First-principles data

crystal & space group & system & method & electron affinity (EA) [eV] & experiment \\
\hline
RbNa$_{2}$AuO$_{2}$ & Pnnm & (001) facet, 10.1 Å film & PBEsol & 2.00 & - \\
YScInN$_{3}$ & P4/nmm & (100) facet, 9.9 Å film & LDA & 3.63 & - \\
NaAuC$_{2}$ & P4/mmm & (110) facet, 10.5 Å film & LDA & 4.45 & - \\
ordered InP$_{0.2}$As$_{0.8}$ & Imm2 & (100) facet, 4.3 Å film & PBEsol & 3.63 & - \\
ZnAl$_{4}$As$_{4}$Se & R3m & (11$\bar{2}$0) facet, 4.0 Å film & vdW-DF3-opt2 & 3.77 & - \\
Rb$_{2}$CaSn$_{2}$Se$_{4}$ & C2/m & (010) facet, 8.3 Å film & r2SCAN & 2.92 & - \\
Cd$_{2}$HgS$_{2}$Se & Cmc2$_{1}$ & (100) facet, 12.6 Å film & HISS & 4.27 & - \\
BiSeI & Pnma & (010) facet, 8.5 Å film & r2SCAN & 3.92 & BiSeI (Pnma): electron affinity 4.1 eV (film, UPS ionisation energy minus the measured optical gap) \\